Crystal & Space group & System & lab value & Functional & Result \\
\hline
AuAlGa & F-43m & - & - & GGA-PBE & density of states within about 0.4 eV of the Fermi level 0.307 states/eV per atom; energy of mixing from AuGa2 and AuAl2 in the Fm-3m structure 16.44 meV/atom \\
NaYS2 & R-3m & at 1 GPa & NaYS2 (R-3m) at ambient pressure: volume = 22.49 Å³/atom (302 K, diffraction) & SCAN & volume 22 Å³ per atom \\
CuIr & P-3m1 & on the lattice of RuIr & - & GGA-PBE & density of states within about 0.2 eV of the Fermi level 0.940 states/eV per atom; mean Fermi velocity 3.826 10⁵ m/s \\
K & Im-3m & - & electron–phonon coupling constant = 0.11 (point-contact (transport-like) lambda, free-electron model, point-contact spectroscopy) & r²SCAN & electron-phonon coupling constant λ 0.099; electrons' mean free path at 300 K 68.07 nm \\